Calculated properties

With DFT-r2SCAN, we obtain for NbCo2Pt in P4/mmm (+2% uniaxial strain along [110]) a density of states within about 0.2 eV of the Fermi level of 0.328 states/eV per atom, a mean Fermi velocity of 3.701 10⁵ m/s, a spin polarisation near the Fermi level of -47.56 % and a largest spin moment on one atom of 0.759 μB.
Calculations on InSc2La2N5 in C2/m with DFT (LDA) yield a density of 6.619 g/cm³, a mean distance to the nearest neighbour of 2.292 Å, a lattice constant a of 11.07 Å, a lattice constant b of 3.368 Å, a lattice constant c of 8.417 Å and a β of the conventional cell of 117.9 °.
With DFT-PBEsol, we obtain for NiCo4Fe5 in R-3m (biaxial ε∥ = +1.5%, (0001) plane) a volume of 11 Å³/atom.
Calculations on ordered Sc0.5Al0.5N in I41/amd (biaxial ε∥ = -0.8%, (001) plane) with GLLB-SC yield a calculated band gap of 2.6 eV.
Measurements on unstrained SiO2 (P42/mnm) find an optical gap of 8.75 eV (single crystal, 290 K, optical absorption threshold). Calculations on SiO2 in P6222 (+1% biaxial strain in the (0001) plane) with HSE06@PBE yield a calculated smallest direct gap of 7.667 eV.
Calculations on MgZn3Te4 in Amm2 with DFT-r2SCAN yield a longest distance from Zn to its first shell of neighbours of 2.686 Å.
With PET-MAD-S 1.6 (machine-learned potential), we obtain for Hg2AsI in R-3m (remark: without LO-TO splitting) a top optical phonon of 114 cm-1.
Calculations on ordered WSe0.75Te1.25 in P3m1 with DFT (LDA) (remark: doubtful: it includes the strain energy of another functional's geometry) yield an energy of formation of -0.2 eV/atom.
Calculations on CaGa in Cmcm (on the lattice of CaSi) with DFT (LDA) (remark: doubtful) yield a mean Fermi velocity of 3.761 10⁵ m/s.
Calculations on a sheet of CdO with HSE03 yield an ionization energy of 4.8 eV.
With DFT-PBE, we obtain for WNb in Cmmm (ε_[010] = -1.5%, uniaxial) a volume of 17 Å³/atom.
With DFT-PBEsol, we obtain for GaTi2B in P63/mmc a lowest optical phonon at the zone centre (negative if imaginary) of 83.10 cm⁻¹.
With PET-OMat-S (machine-learned potential), we obtain for CuPt-ordered GaAs0.5Sb0.5 in R3m (in the Al2AsSb lattice) (remark: without LO-TO splitting) a top optical phonon of 240 cm-1.
In experiments on SrCl2 (Fm-3m), the band gap is 7.5 eV. Calculations on cubic SrCl2 with HSE06@PBE yield a calculated smallest direct gap of 6.819 eV.
With PET-OMat-S (machine-learned potential), we obtain for IrPd5GeSi2 in Amm2 an energy of formation of -0.6 eV/atom.
Calculations on SnNi2Sc2Te in R3m (P = 3 GPa) with PET-OMat-S (machine-learned potential) yield a volume of 19 Å³/atom.
Calculations on In2GeSiO7 in Cm with DFT-r2SCAN (remark: doubtful) yield a hole mass (harmonic mean over directions) of 1.867 m_e.
Calculations on Au3CsO2 in P-3m1 with DFT-PBE yield an elastic constant C33 of 9.93 GPa, an elastic constant C44 of 1.51 GPa, a Poisson's ratio (Hill average) of 0.393, a longitudinal speed of sound in a polycrystal of 1.287 km/s, a transverse speed of sound in a polycrystal of 0.540 km/s and an elastic Debye temperature of 59.29 K.
Calculations on polar orthorhombic ZrO2 (biaxial ε∥ = -2%, (001) plane) with rigid-ion Morse (force field) yield an energy relative to the unstrained cell of 18.44 meV/atom and a mean in-plane stress, positive in tension of -13.26 GPa.
With DFT-PBEsol, we obtain for Ni2RuSi6 in P-3m1 (biaxial ε∥ = +2.4%, (0001) plane) a density of states within about 0.2 eV of the Fermi level of 0.287 states/eV per atom and a mean in-plane stress, positive in tension of 6.633 GPa.
When ScN (Fm-3m) is measured, the volume is 10.94 Å³/atom (diffraction). With WC, we obtain for rock-salt ScN a volume of 11 Å³/atom.
With vdW-DF-cx, we obtain for LiTlOS in P4/nmm (in the LaLiOS lattice) a calculated band gap of 0.0 eV.
With PBE+U, we obtain for CoFe3Cs4F12 in R-3m a net moment of 0.5 μB/atom.
With DFT-PBEsol, we obtain for ReVHf in Imma a longest distance from V to its first shell of neighbours of 2.583 Å.